First-principles data

BiCuOSe (P4/nmm)
functional: SCAN
length of lattice vector a: 3.907 angstrom
lattice parameter c: 9.036 angstrom
experiment: a = 3.921, c = 8.913 Å (ZrCuSiAs-type tetragonal, powder, XRD refinement)

Ba<sub>2</sub>GdInSe<sub>5</sub> (Cmc2<sub>1</sub>)
functional: PBE0
calculated direct band gap: 2.75 eV
experiment: band gap = 2.24 eV (diffuse reflectance)

Ni<sub>3</sub>S<sub>2</sub> (R32)
functional: RPBE
enthalpy of formation: -0.29 eV per atom
experiment: formation enthalpy = -216 kJ/mol (298 K)

inverse spinel MgFe<sub>2</sub>O<sub>4</sub> (Imma)
functional: LAK
enthalpy of formation: -2.21 eV per atom
experiment: MgFe2O4 (magnesioferrite, inverse spinel, Fd-3m): formation enthalpy = -1427 kJ/mol (298 K)

cubic CaZrO<sub>3</sub> (Pm-3m)
functional: DFT-LDA
enthalpy of formation: -3.44 eV per atom
experiment: CaZrO3 (Pnma): formation enthalpy = -1766.9 kJ/mol (298 K)

Mo<sub>5</sub>Ge<sub>3</sub> (P6<sub>3</sub>/mcm)
functional: vdW-DF-cx
net spin moment: 0.00 μB/atom

Re<sub>2</sub>O<sub>7</sub> (P2<sub>1</sub>2<sub>1</sub>2<sub>1</sub>)
functional: r²SCAN+D3
remark: D3 may have made this false
calculated direct band gap: 3.24 eV

BaTe<sub>4</sub>O<sub>9</sub> (C2/c)
functional: r²SCAN+D4
enthalpy of formation: -1.50 eV per atom

Sr<sub>2</sub>CuO<sub>2</sub>Br<sub>2</sub> (I4/mmm)
functional: r²SCAN+D3
volume per atom: 19.5 Å³ per atom
experiment: volume = 19.50 Å³/atom (diffraction)

PbFeO(BO<sub>3</sub>) (Pnma)
functional: GGA-PBE
remark: in its own antiferromagnetic order
net spin moment: 0.00 μB/atom

In<sub>6</sub>S<sub>7</sub> (P2<sub>1</sub>/m)
functional: MS2
volume per atom: 23.1 Å³ per atom
experiment: volume = 22.86 Å³/atom (diffraction)

Nb<sub>2</sub>AlC MAX phase
functional: r²SCAN0
volume per atom: 14.3 Å³ per atom

Heusler Rh<sub>2</sub>MnGe (Fm-3m)
functional: GGA-PBE
enthalpy of formation: -0.43 eV per atom

beta-Na<sub>2</sub>S<sub>2</sub>
functional: MS2
enthalpy of formation: -0.96 eV per atom
experiment: formation enthalpy = -398 kJ/mol, or -1.03 eV/atom (powder, 298.15 K, experimental value quoted from the National Bureau of Standards tables)

Ba(N<sub>3</sub>)<sub>2</sub> (P2<sub>1</sub>/m)
functional: r²SCAN+rVV10
length of lattice vector a: 5.418 angstrom
unit-cell edge length b: 4.350 angstrom
lattice parameter c: 9.554 angstrom
beta: 99.38 degrees
experiment: a = 5.448, b = 4.399, c = 9.613 Å (single crystal, single-crystal X-ray diffraction, on the paper's own axes)

rock salt TaN
functional: r²SCAN-L
length of lattice vector a: 4.414 angstrom
experiment: a = 4.33 Å (cubic)

almandine (Fe<sub>3</sub>Al<sub>2</sub>Si<sub>3</sub>O<sub>12</sub>)
functional: optB86b-vdW
volume per atom: 9.6 Å³ per atom
experiment: volume = 9.57 Å³/atom (293 K, diffraction)

Ruddlesden–Popper Sr3Ti2O7 (I4/mmm)
functional: HSE
lattice parameter c: 20.288 angstrom
experiment: a = 3.899, c = 20.31 Å (X-ray and neutron powder diffraction)

karrooite (MgTi<sub>2</sub>O<sub>5</sub>) (Cmcm)
functional: B3LYP
length of lattice vector a: 3.731 angstrom
unit-cell edge length b: 9.775 angstrom
lattice parameter c: 10.101 angstrom
experiment: a = 3.745, b = 9.728, c = 9.99 Å (diffraction, on the paper's own axes)

CuAs2O4 (P42/mbc)
functional: r²SCAN+rVV10
bulk modulus B: 44 GPa

RbInS<sub>2</sub> (C2/c)
functional: revTPSS
volume per atom: 30.5 Å³ per atom
experiment: volume = 29.33 Å³/atom (diffraction)

Na2In2SiS6 (Cc)
functional: GGA-PBE
volume per atom: 26.2 Å³ per atom
experiment: volume = 24.43 Å³/atom (293 K, diffraction)

B2 NiAl
functional: PET-OMATPES (a learned potential that was trained on r²SCAN), at its own relaxed structure and not DFT's
volume per atom: 11.7 Å³ per atom
experiment: volume = 11.96 Å³/atom (diffraction)

Ag<sub>2</sub>Nb(S<sub>2</sub>)(P<sub>2</sub>S<sub>6</sub>) (Pnma)
functional: GGA-PBEsol
length of lattice vector a: 12.104 angstrom
unit-cell edge length b: 26.313 angstrom
lattice parameter c: 6.742 angstrom
experiment: a = 12.219, b = 26.372, c = 6.752 Å (diffraction, on the paper's own axes)

rutile MnF2 (P42/mnm)
functional: LAK
longitudinal sound speed: 5.88 km/s
shear wave velocity: 2.56 km/s
Debye temperature θ<sub>D</sub>: 349 K
experiment: longitudinal speed of sound = 5.71 km/s (rutile, polycrystal), transverse speed of sound = 2.841 km/s (rutile, 300 K, Hill average of single-crystal constants, pulse ultrasonic), Debye temperature = 367 K (rutile type, derived from elastic constants)

CdI2-type SnSe<sub>2</sub>
functional: r²SCAN+D4
length of lattice vector a: 3.829 angstrom
lattice parameter c: 6.284 angstrom
experiment: a = 3.808, c = 6.129 Å (powder X-ray diffraction)

claudetite I (As<sub>2</sub>O<sub>3</sub>)
functional: r²SCAN
energy required to separate the solid into free neutral atoms: 4.08 eV per atom
experiment: cohesive energy = 4.1007 eV per atom (claudetite, 0 K)

TiFe (Pm-3m)
functional: GGA-PBE
length of lattice vector a: 2.954 angstrom
experiment: a = 2.976 Å

LiCaAlF6 (P-31c)
functional: r²SCANh
volume per atom: 11.5 Å³ per atom
experiment: volume = 11.63 Å³/atom (diffraction)

K<sub>3</sub>NaSn<sub>3</sub>Se<sub>8</sub> (P4/nbm)
functional: vdW-DF-cx
length of lattice vector a: 8.085 angstrom
lattice parameter c: 13.750 angstrom

LuNi<sub>2</sub>B<sub>2</sub>C (I4/mmm)
functional: vdW-DF-cx
bulk modulus B: 202 GPa

iron pyrite (FeS<sub>2</sub>)
functional: vdW-DF-cx
volume per atom: 12.8 Å³ per atom
experiment: volume = 13.24 Å³/atom (diffraction)